1. Ca4O2TeSe (Amm2): PBEsol cell volume per atom 22 Å³ per atom
2. BiKZn (#129): PET-OMAD-S+D3(BJ) (machine-learned potential) cell volume per atom 28 Å³ per atom
3. SrLaCu2Ge12 (I4/mmm), -1% biaxial strain in the (100) plane: PET-OMat-S (machine-learned potential) cell volume per atom 21 Å³ per atom
4. CuPd₉Sn₂ (#123): PET-OMat-S (machine-learned potential) cell volume per atom 16 Å³ per atom
5. Cu₃Mg₂O₆Sb (#167): r2SCAN cell volume per atom 12 Å³ per atom
6. Na2ZnSnSe4 (I-42m), at 1 GPa: HSE06 cell volume per atom 24 Å³ per atom
7. MnSrZn₃ (#221): r2SCAN (remark: not the ground state) cell volume per atom 23 Å³ per atom
8. AsB₄N₂Sb (#115): MS-B86bl cell volume per atom 11 Å³ per atom
9. FeInRuTa (#216): r2SCAN cell volume per atom 15 Å³ per atom
10. ZnAl2Se4 (R-3m): r2SCAN+D3(BJ) cell volume per atom 23 Å³ per atom [experimental value: ZnAl2Se4 (I-4): volume = 23.58 Å³/atom (diffraction)]
11. CaO₂Sr (#166), ε_biax = +2% in the (0001) plane: rigid-ion Morse (force field) cell volume per atom 16 Å³ per atom
12. CdMgS₆Zn₄ (#8): r2SCAN cell volume per atom 21 Å³ per atom
13. PtS (Fm-3m): SOGGA cell volume per atom 15 Å³ per atom [experimental value: PtS (P42/mmc): volume = 18.36 Å³/atom (diffraction)]
14. YSc2InN4 (P2/m): r2SCAN cell volume per atom 13 Å³ per atom
15. C₅H₆N₂O₄ (#2): r2SCAN+D3(BJ) cell volume per atom 9 Å³ per atom [experimental value: volume = 9.88 Å³/atom (293 K, diffraction)]
16. Au₅Si₃ (#123): r2SCAN cell volume per atom 17 Å³ per atom
17. GeS₄Si (#17): HSE06 cell volume per atom 23 Å³ per atom
18. FePt₃ (#139): LDA cell volume per atom 14 Å³ per atom [experimental value: FePt3 (Pm-3m): volume = 14.42 Å³/atom (diffraction)]
19. Ag₃AuBa₂Ge₄ (#115): PBEsol cell volume per atom 22 Å³ per atom
20. Al₃Fe₅ (#65), -0.75% [001] uniaxial strain: PET-OMat-S (machine-learned potential) cell volume per atom 12 Å³ per atom
21. Ga₃PdSr₂ (#194): PET-MAD-S 1.6 (machine-learned potential) cell volume per atom 22 Å³ per atom
22. MnSb₂Sr (#129), ε_biax = +1.5% in the (001) plane: SCAN+rVV10 cell volume per atom 28 Å³ per atom
23. Cu₁₂Si₅ (#155): r2SCAN cell volume per atom 12 Å³ per atom
24. BeCdSe₃Zn (#44): PBEsol+D3(BJ) cell volume per atom 21 Å³ per atom
25. CF₂OS (#14): rVV10 (remark: doubtful) cell volume per atom 15 Å³ per atom
26. MnSbSr (#129), P = 4.5 GPa: PBEsol cell volume per atom 24 Å³ per atom
27. rock-salt PbTe: LDA cell volume per atom 32 Å³ per atom [experimental value: volume = 33.36 Å³/atom (120 K, diffraction)]
28. Nb₂Pd₃RuSi₄ (#115), P = 15 GPa: PBEsol cell volume per atom 14 Å³ per atom
29. AlN₄ScY₂ (#47): PBEsol cell volume per atom 12 Å³ per atom
30. tetragonal CaO₃Ti, +1.5% [110] uniaxial strain: PBEsol cell volume per atom 11 Å³ per atom [experimental value: unstrained CaO3Ti (I4/mcm): volume = 11.76 Å³/atom (298 K, diffraction)]
31. Fe7Ga3 (C2/m): r2SCAN cell volume per atom 12 Å³ per atom
32. HfMo₃Se₂Te₆ (#156), +1.2% [0001] uniaxial strain: rev-vdW-DF2 cell volume per atom 26 Å³ per atom